When CN$_{6}$O [Pnma, no. 62] is calculated with rev-vdW-DF2 (remark: doubtful), the hole mass (harmonic mean over directions) is 3.593 m_e.
We ran PBEsol on Ni$_{2}$VPO$_{7}$ [Cm, no. 8] (↑↑↓) and found that its largest spin moment on one atom is 1.533 μB and its energy relative to the parallel start is -1.230 meV per Ni atom.
When ordered MnAu$_{5}$Al$_{0.5}$In$_{0.5}$ [I4/mmm, no. 139] (spin-unpolarized) is calculated with PBEsol, the lattice constant a is 5.593 Å, the lattice constant c is 15.77 Å, the density is 14.95 g/cm³ and the mean distance to the nearest neighbour is 2.749 Å.
When uranium diantimonide [P4/nmm, no. 129] is calculated with MACE-MPA-0 (machine-learned potential), the bulk modulus is 76 GPa. As measured, it has a bulk modulus of 68.7 GPa (tetragonal anti-Cu2Sb type, 300 K, powder X-ray diffraction in diamond anvil cell).
We ran PBEsol on GaTlF$_{6}$ [R-3, no. 148] and found that its mean electron effective mass is 0.55 m_e.
We ran AM05 on TiFeN [P4/nmm, no. 129] (AFM ↑↓↑↓) and found that its density of states within about 0.4 eV of the Fermi level is 0.992 states/eV per atom, its largest spin moment on one atom is 1.225 μB and its energy relative to the parallel start is 229.1 meV per Fe atom.
When AlPTe2Se2 [P1] is calculated with MS-PBEl, the mean electron effective mass is 0.70 m_e.
When silver(III) oxide [Fdd2, no. 43] ((100)-plane biaxial strain: +2%, cell clamped out of plane) is calculated with evGW@r2SCAN, the theoretical band gap is 1.5 eV.
When YHCl$_{2}$ [P6$_{3}$/mmc, no. 194] (under uniaxial strain of +1% in the [1-100] direction) is calculated with LDA, the mean electron effective mass is 0.74 m_e.
When Mg$_{2}$Sn$_{2}$SiO$_{8}$ [C2/m, no. 12] is calculated with MACE-MPA-0 (machine-learned potential), the formation energy is -2.2 eV/atom.
We ran HSE06 on Cs2UO4 [Cmmm] (+3% uniaxial strain along [100]) and found that its theoretical smallest direct gap is 4.018 eV, its energy relative to the unstrained cell is 1.309 meV/atom and its uniaxial stress, positive in tension is 0.515 GPa.
When Cd$_{6}$HgSe$_{7}$ [R3m, no. 160] is calculated with r²SCAN, the formation energy is -0.7 eV/atom.